DFT results

LuTiSi2O7 (space group C2/c, monoclinic) by DFT (r2SCAN) -> calculated band gap 0.70 eV
AuIn3 (space group I4/mmm, tetragonal) by PET-OMat-S (machine-learned potential) (remark: doubtful) -> energy relative to the C2/m structure 75.25 meV/atom
Co3RuSi4 (space group R3, rhombohedral) by optB88-vdW -> density of states within about 0.2 eV of the Fermi level 0.599 states/eV per atom, spin polarisation near the Fermi level -35.71 %, largest spin moment on one atom 0.244 μB
Ba2ZrTiO6 (space group Fm-3m), +1.5% uniaxial strain along [110], other dimensions held by DFT-PBEsol (remark: doubtful) -> hole mass (harmonic mean over directions) 1.201 m_e
SnSi3CGe3 (space group Amm2), -2% uniaxial strain along [010] by SCAN -> density of states within about 0.2 eV of the Fermi level 0.225 states/eV per atom
GeSb2Se2Te2 (space group Pmm2) by DFT-PBE -> energy of formation -0.07 eV/atom
YInV2O8 (space group I-4, tetragonal) by RPBE -> calculated band gap 2.12 eV
MoGa (space group Cmcm, orthorhombic) by LDA (VWN) -> calculated band gap 0.00 eV
zirconium(III) nitride (space group Fm-3m, cubic), on the lattice of NbN by DFT-PBEsol -> bulk modulus 436 GPa; vs observed: unstrained ZrN (Fm-3m): bulk modulus 248 GPa
In2GaPSb2 (space group Imm2, orthorhombic) by DFT (LDA) -> lowest optical phonon at the zone centre (negative if imaginary) 37.74 cm⁻¹
MoSSe (space group P-6m2, hexagonal), +3% biaxial strain in the (0001) plane by vdW-DF-C09 -> volume 19.7 Å³/atom
Al2SbAs (space group F-43m) by HSE06@PBE -> calculated smallest direct gap 1.113 eV
WMoSeTe3 (space group P3m1), -3% biaxial strain in the (0001) plane by HSE06@PBE -> calculated band gap 1.02 eV
Mg3ZnO4 (space group P4/mmm, tetragonal) by revPBE+U+D3(BJ)-ATM -> volume 9.5 Å³/atom
AuInS2 (space group P3m1, trigonal) by DFT-PBEsol (remark: doubtful) -> mean Fermi velocity 3.851 10⁵ m/s
SnGeTe2 (space group Pm, monoclinic), +2% biaxial strain in the (001) plane by DFT-PBE -> longest distance from Ge to its first shell of neighbours 2.893 Å, strain normal to the (001) plane -0.211 %
BiSb3Se3Te3 (space group Cm, monoclinic) by optB88-vdW -> calculated smallest direct gap 0.244 eV
Mg3RhFeO6 (space group C2/c, monoclinic) by DFT (r2SCAN) -> largest spin moment on one atom 3.950 μB
Rb2AgSbCl6 (space group Fm-3m, cubic), +1.2% biaxial strain in the (111) plane by PET-MAD-S 1.6 (machine-learned potential) -> energy relative to the unstrained cell 0.874 meV/atom, mean in-plane stress, positive in tension 0.386 GPa
O3-lithium cobalt dioxide, +1.5% uniaxial strain along [0001] by DFT (r2SCAN) -> calculated band gap 1.81 eV
Ce2GaSb4As (space group I4mm), -3.6% biaxial strain in the (001) plane by DFT (r2SCAN) -> lattice constant a 4.271 Å, lattice constant c 21.23 Å, density 7.820 g/cm³, mean distance to the nearest neighbour 3.025 Å, shortest distance from As to its first shell of neighbours 3.023 Å, longest distance from As to its first shell of neighbours 3.523 Å
In4TeSe2S (space group P3m1, trigonal) by MACE-MPA-0+D3(BJ) (machine-learned potential) -> bulk modulus 26 GPa
Cu (space group Fm-3m) by SevenNet-l3i5 (machine-learned potential) -> volume 11.8 Å³/atom; vs observed: volume 11.81 Å³/atom (diffraction)
Gd2EuO3 (space group Imm2, orthorhombic), +4.5% uniaxial strain along [100], other dimensions held by DFT-PBE -> mean distance to the nearest neighbour 2.327 Å, shortest distance from Gd to its first shell of neighbours 2.283 Å, longest distance from Gd to its first shell of neighbours 2.364 Å